DFT results

Q: What does HSE06 hybrid DFT give for Cs2KRbMg2Cd2Sb4 (Fmm2) (-1.2% uniaxial strain along [100])?
A: The average electron effective mass is 0.17 m0.

Q: What does r2SCAN meta-GGA give for rhombohedral Mn₃Cr₅Fe₃Si₅ (R3m) ((0001)-plane biaxial strain: -3%) (remark: doubtful)?
A: The spin polarization near the Fermi level is -83.74 %, the maximum site-projected spin moment is 3.034 Bohr magnetons, the E(ε) − E(0) is -105.3 meV atom⁻¹ and the direction-averaged in-plane stress σip (positive for tension) is -11.69 GPa.

Task: estimate the PET-OMat-S (machine-learned potential) result for tetragonal NbRu₂Al₃ (P4/mmm) ([001]–[100] shear strain: +3.38%).
Answer: E(ε) − E(0) 5.614 meV atom⁻¹ and shear stress τ 3.631 GPa

Q: What does r2SCANh give for tetragonal BaMnAs₂ (I4/mmm) (under an applied pressure of 1.5 GPa)?
A: The calculated energy gap is 0.00 eV.

Q: What does MACE-MPA-0 (machine-learned potential) give for tetragonal Ag₅SbO₄Se (P4/nmm)?
A: The V/N is 18.1 Å³/atom.

Q: What does r2SCAN meta-GGA give for monoclinic CdSn₅Te₆ (C2/m) ((001)-plane biaxial strain: +2%)?
A: The V/N is 32.2 Å³/atom.

Q: What does TASK give for orthorhombic YHfNO₂ (I2₁2₁2₁) (under an applied pressure of 20 GPa)?
A: The average electron effective mass is 0.57 m0.

Q: What does PBEsol+DMFT give for BaAg2MnSe4 (I222)?
A: The largest persistent d-electron local moment in the paramagnet is 3.915 Bohr magnetons and the maximum equal-time d-shell moment is 4.066 Bohr magnetons.

Q: What does r2SCAN+rVV10 give for FeV2Si2 (P4/mbm)?
A: The V/N is 12.6 Å³/atom.

Task: estimate the vdW-DF-cx result for SnSc2Te4 (I-4m2) (remark: doubtful: the gap is so narrow that the bands may be inverted).
Answer: hole eff. mass (directional harmonic avg.) 0.442 m0

Q: What does DFT (PBEsol) give for B-Ta₂O₅ (-1.5% uniaxial deformation along [100])?
A: The V/N is 11.9 Å³/atom.
As measured, unstrained Ta2O5 (Pmmm) has a volume of 12.73 Å³/atom (diffraction).

Task: estimate the SevenNet-l3i5 (machine-learned potential) result for orthorhombic HfNi₃ (Pmmn) (lattice parameters set to NbNi₃ values).
Answer: bulk modulus B 222 GPa

Task: estimate the HSE06 hybrid DFT result for La2Rh4NiAs3 (P-4m2) (remark: doubtful).
Answer: spin polarization near the Fermi level -33.16 % and maximum site-projected spin moment 0.894 Bohr magnetons

Task: estimate the PET-OMat-S (machine-learned potential) result for trigonal V₂Co (P-3m1).
Answer: softest optical mode frequency at q = 0 (negative if unstable) 149.7 1/cm

Task: estimate the DFT-LDA result for tetragonal BeZrIrAl (P-42m) (remark: doubtful: it includes the strain energy of another functional's geometry).
Answer: configurational energy (F-43m ordering taken as zero) 116.7 meV atom⁻¹

Q: What does HSE06 hybrid DFT give for tetragonal Mn₂Hf₂CSi₂ (I4/mmm) (spin-paired calculation)?
A: The DOS within ~0.4 eV of EF is 0.473 states/eV per atom.

Q: What does PET-OMAD-S (machine-learned potential) give for BaAg2 (P6/mmm)?
A: The isotropic shear modulus μ (Hill approximation) is 15.25 GPa, the Young's modulus (Voigt–Reuss–Hill average) is 39.76 GPa, the νH is 0.304, the speed of sound (longitudinal, polycrystalline) is 2.805 km s⁻¹, the vt (polycrystal) is 1.489 km s⁻¹ and the Debye temperature (elastic) is 162.3 K.

Task: estimate the SG4 result for orthorhombic ordered Ba₀.₅Sr₀.₅BF₅ (Imm2) (remark: doubtful: it includes the strain energy of another functional's geometry).
Answer: formation energy per atom -3.27 eV/atom

Q: What does HSE06 hybrid DFT give for ScCuS2 (R-3m)?
A: The calculated energy gap is 2.40 eV.
In experiments on ScCuS2 (P3m1), the band gap is 2.05 eV (powder, diffuse reflection spectroscopy).

Q: What does MACE-MPA-0 (machine-learned potential) give for orthorhombic Ti₃Pt₃Ge₂Si (Imm2) ((001)-plane biaxial strain: -1.6%)?
A: The E(ε) − E(0) is 5.684 meV atom⁻¹ and the direction-averaged in-plane stress σip (positive for tension) is -3.217 GPa.

Q: What does PET-OMat-S (machine-learned potential) give for tetragonal PdZnIn₄ (P4/mmm)?
A: The isotropic shear modulus μ (Hill approximation) is 19.18 GPa, the Young's modulus (Voigt–Reuss–Hill average) is 50.56 GPa, the single-crystal elastic constant C11 is 73.44 GPa, the single-crystal elastic constant C12 is 35.72 GPa, the single-crystal elastic constant C13 is 33.86 GPa and the single-crystal elastic constant C33 is 64.68 GPa.

Q: What does DFT (PBEsol) give for orthorhombic SrCaCuN (Cmcm)?
A: The V/N is 20.6 Å³/atom.

Q: What does MACE-MPA-0 (machine-learned potential) give for Pb2Ge3C (P3m1)?
A: The isotropic shear modulus μ (Hill approximation) is 12.25 GPa, the Young's modulus (Voigt–Reuss–Hill average) is 33.37 GPa, the single-crystal elastic constant C11 is 66.77 GPa, the single-crystal elastic constant C12 is 32.91 GPa, the single-crystal elastic constant C13 is 22.83 GPa and the single-crystal elastic constant C33 is 72.97 GPa.

Q: What does DFT (PBEsol) give for Mg2Cd2ZnO5 (Cm)?
A: The average distance from the O site to its 4 nearest neighbors is 2.066 angstrom.

Task: estimate the r2SCAN meta-GGA result for monoclinic Y₂Mn₂Ga₂B (C2/m) ((100)-plane biaxial strain: -1%).
Answer: unit cell dimension a 10.43 angstrom, lattice constant b 3.715 angstrom, cell length c 7.028 angstrom, density 6.323 g/cc, mean nearest-neighbour distance 2.279 angstrom and d_min(Ga–first shell) 2.440 angstrom

Task: estimate the r2SCAN meta-GGA result for orthorhombic La₂BiTe (Pmmn).
Answer: density 7.160 g/cc and mean nearest-neighbour distance 3.280 angstrom

Task: estimate the WC result for triclinic SrSbS₄ (P-1).
Answer: average electron effective mass 0.41 m0

Task: estimate the SevenNet-0 (machine-learned potential) result for rhombohedral HfZr₃VO₁₀ (R3m).
Answer: single-crystal elastic constant C44 127.6 GPa, νH 0.328, speed of sound (longitudinal, polycrystalline) 7.078 km s⁻¹, vt (polycrystal) 3.579 km s⁻¹ and Debye temperature (elastic) 539.4 K

Task: estimate the r2SCAN meta-GGA result for tetragonal NiAuCuIn (P4₂/mmc).
Answer: calculated energy gap 0.00 eV

Q: What does mBEEF give for W3NP (I4/mcm) (remark: doubtful: it includes the strain energy of another functional's geometry)?
A: The formation energy per atom is 0.12 eV/atom.

Q: What does SevenNet-l3i5 (machine-learned potential) give for orthorhombic TaCoCu₂ (Pmmn)?
A: The V/N is 12.8 Å³/atom.

Task: estimate the DFT-LDA result for tetragonal Rb₂NaAuH₆ (I4/mmm).
Answer: hole eff. mass (directional harmonic avg.) 0.809 m0